{"compound": "SrCd₃F₈", "space_group": "Pm3̄m", "system": "at 4 GPa", "method": "LDA (VWN)", "calculated band gap [eV]": 3.40}
{"compound": "AuAg₉In₂", "space_group": "Cmmm", "system": "at 6 GPa", "method": "r2SCAN", "lattice constant a [Å]": 5.736, "lattice constant b [Å]": 17.37, "lattice constant c [Å]": 4.128, "density [g/cm³]": 11.28, "mean distance to the nearest neighbour [Å]": 2.860, "shortest distance from In to its first shell of neighbours [Å]": 2.868}
{"compound": "Sr₂TiSnO₆", "space_group": "P4/mmm", "method": "PBEsol", "energy of formation [eV per atom]": -2.79}
{"compound": "hexagonal Gd₂O₃", "space_group": "P3̄m1", "method": "RPBE", "net moment [μB per atom]": 2.80}
{"compound": "LaYGa2O6", "space_group": "P4/mmm", "system": "at 6 GPa", "method": "PBE0@PBE", "calculated smallest direct gap [eV]": 6.065}
{"compound": "In₂Al₃As₄Sb", "space_group": "R3m", "system": "-0.8% uniaxial strain along [11-20]", "method": "PBEsol", "lattice constant a [Å]": 4.202, "lattice constant c [Å]": 51.46, "density [g/cm³]": 4.660, "mean distance to the nearest neighbour [Å]": 2.506, "shortest distance from Al to its first shell of neighbours [Å]": 2.449, "longest distance from Al to its first shell of neighbours [Å]": 2.614}
{"compound": "LaSb₂", "space_group": "Cmce", "system": "on the lattice of LaBi2", "method": "PBEsol", "mean distance to the nearest neighbour [Å]": 3.133, "mean distance from the Sb site to its first shell of neighbours [Å]": 3.482}
{"compound": "AlB3As4", "space_group": "P-6m2", "method": "LDA", "hole mass (harmonic mean over directions) [m_e]": 0.484}
{"compound": "BiSbO₂S₂", "space_group": "Cmmm", "method": "PBE", "energy of formation [eV per atom]": -0.45}
{"compound": "Hf₂RuN₃", "space_group": "P3̄m1", "method": "SevenNet-l3i5 (machine-learned potential)", "lowest optical phonon at the zone centre (negative if imaginary) [cm⁻¹]": -274.9}
{"compound": "BaHfSi₃O₉", "space_group": "P6̄c2", "system": "+0.8% biaxial strain in the (0001) plane", "method": "PBEsol", "volume [Å³ per atom]": 14.2, "measured": "unstrained BaHfSi3O9 (P-6c2): volume 14.20 Å³/atom (diffraction)"}
{"compound": "Fe₃Co₃Ni₄", "space_group": "P4mm", "method": "PBE", "lattice constant a [Å]": 2.495, "lattice constant c [Å]": 17.89, "density [g/cm³]": 8.634, "mean distance to the nearest neighbour [Å]": 2.485, "shortest distance from Fe to its first shell of neighbours [Å]": 2.495, "longest distance from Fe to its first shell of neighbours [Å]": 2.543}
{"compound": "BiSeCl", "space_group": "Pnma", "method": "LDA", "volume [Å³ per atom]": 26.2}
{"compound": "CsCl-type PdTi", "method": "PET-OMat-S (machine-learned potential)", "volume [Å³ per atom]": 16.0, "measured": "volume 16.08 Å³/atom (diffraction)"}
{"compound": "TiMoN", "space_group": "P3m1", "method": "PBEsol", "energy of formation [eV per atom]": -1.00}
{"compound": "C15 ZrZn₂", "space_group": "Fd3̄m", "method": "optB88-vdW", "volume [Å³ per atom]": 16.4, "measured": "volume 16.86 Å³/atom (diffraction)"}
{"compound": "Bi₄SSe₃Te₂", "system": "2D sheet", "method": "PBE", "electron affinity [eV]": 4.88}
{"compound": "defect pyrochlore AgTaO₃", "system": "-2.4% biaxial strain in the (110) plane", "method": "HSE06", "calculated smallest direct gap [eV]": 3.031}
{"compound": "Pb2SnTiO6", "space_group": "Amm2", "method": "PW91", "energy of formation [eV per atom]": -1.95}
{"compound": "TaW2Mo", "space_group": "F-43m", "method": "PET-OMat-S (machine-learned potential)", "remark": "without LO-TO splitting", "top optical phonon [cm⁻¹]": 221}
{"compound": "HgCd2S2Se", "space_group": "P3m1", "system": "+3% shear strain between [0001] and [11-20]", "method": "CHGNet 0.3.0 (machine-learned potential)", "energy relative to the unstrained cell [meV/atom]": 0.450, "shear stress [GPa]": 0.167}
{"compound": "SnSi₃C₂Ge₂", "space_group": "P3m1", "method": "PET-MAD-S 1.6 (machine-learned potential)", "energy of formation [eV per atom]": 0.39}
{"compound": "InGaSeTe", "space_group": "R3m", "system": "+0.5% biaxial strain in the (0001) plane", "method": "PBE+D3(BJ)", "lowest optical phonon at the zone centre (negative if imaginary) [cm⁻¹]": 43.36}
{"compound": "Sr₂PbZrO₆", "space_group": "Fm3̄m", "method": "MACE-MPA-0 (machine-learned potential)", "longitudinal speed of sound in a polycrystal [km/s]": 6.031, "transverse speed of sound in a polycrystal [km/s]": 3.255, "elastic Debye temperature [K]": 436.6}
{"compound": "RuIrSi4", "space_group": "P4/mmm", "method": "PBE", "volume [Å³ per atom]": 15.4}
{"compound": "tetragonal BaTiO3", "space_group": "P4mm", "system": "-2% uniaxial strain along [001]", "method": "rigid-ion Morse (force field)", "remark": "doubtful", "volume [Å³ per atom]": 12.8, "measured": "unstrained BaTiO3 (P4mm): volume 12.85 Å³/atom (diffraction)"}
{"compound": "Sr₂TiIrO₆", "space_group": "P4/mbm", "method": "r2SCAN", "remark": "doubtful: it includes the strain energy of another functional's geometry", "energy of formation [eV per atom]": -2.67}
{"compound": "ordered SnSe₁.₂₅S₀.₇₅", "space_group": "Cm", "system": "+4.5% uniaxial strain along [001]", "method": "HSE06@PBE", "calculated smallest direct gap [eV]": 1.457}
{"compound": "Cs₃RbPt₂Cl₁₂", "space_group": "P4̄m2", "method": "PBEsol", "remark": "doubtful", "mean electron mass [electron masses]": 0.99}
{"compound": "HgZnTe2", "space_group": "R3m", "method": "PBE", "remark": "doubtful: the gap is so narrow that the bands may be crossed or inverted", "calculated band gap [eV]": 0.05}
{"compound": "Cs₂NaScCl₆", "space_group": "P4/mmm", "system": "at 8 GPa", "method": "LDA", "remark": "doubtful", "hole mass (harmonic mean over directions) [m_e]": 1.605}
{"compound": "BAl₂N₃", "space_group": "P3m1", "method": "WC", "volume [Å³ per atom]": 9.0}